Benchmark for 21R-SiC (R3m)

### Lattice constant a
| source | value | notes |
|---|---|---|
| DFT-PBE | 3.095 Å | calculated |
| DFT-PBEsol | 3.081 Å | calculated |
| DFT-r2SCAN | 3.078 Å | calculated |
| DFT (LDA) | 3.059 Å | calculated |
| DFT-HSE06 | 3.074 Å | calculated |
| measured | 3.08 Å | 21R |
| measured | 3.073 Å | 21R, 300 K |
| measured | 3.079 Å | 21R |

### Lattice constant c
| source | value | notes |
|---|---|---|
| DFT-PBEsol | 52.89 Å | calculated |
| DFT-PBE | 53.14 Å | calculated |
| DFT (LDA) | 52.52 Å | calculated |
| DFT-r2SCAN | 52.85 Å | calculated |
| DFT-HSE06 | 52.77 Å | calculated |
| measured | 52.88 Å | 21R |
| measured | 52.78 Å | 21R, 300 K |
| measured | 52.89 Å | 21R |

### Longitudinal speed of sound
| source | value | notes |
|---|---|---|
| Tersoff (force field) | 12.05 km/s | calculated |
| SevenNet-l3i5 (machine-learned potential) | 10.82 km/s | calculated |
| DFT-PBE | 12.05 km/s | calculated |
| non-SCC DFTB (tight binding) | 11.89 km/s | calculated |
| measured | 13270 m/s, or 13.27 km/s | 21R, 300 K |

### Band gap
| source | value | notes |
|---|---|---|
| revTPSS | 1.71 eV | calculated |
| DFT-HSE06 | 2.76 eV | calculated |
| r2SCAN+SOC | 2.21 eV | calculated |
| DFT-r2SCAN | 2.22 eV | calculated |
| DFT (LDA) | 1.81 eV | calculated |
| AM05 | 1.72 eV | calculated |
| DFT-PBE | 1.86 eV | calculated |
| PBE+D3 | 1.85 eV | calculated |
| DFT-PBEsol | 1.74 eV | calculated |
| mBJ | 2.80 eV | calculated |
| vdW-DF3-opt2 | 1.86 eV | calculated |
| optB86b-vdW | 1.88 eV | calculated |
| PBEsol+D3(BJ) | 1.74 eV | calculated |
| DD-r2SCANH | 3.10 eV | calculated |
| measured | 2.86 eV | 21R, exciton energy gap, at 4.2 or 6 K |
| measured | 2.85 eV | 21R, indirect, exciton energy gap (exciton binding energy not added), low temperature, optical absorption and luminescence |
| measured | 2.85 eV | 21-layer polytype, the lowest indirect exciton gap, at an unstated temperature |
| measured | 2.85 eV | 21R, 77 K, indirect, exciton energy gap, optical absorption |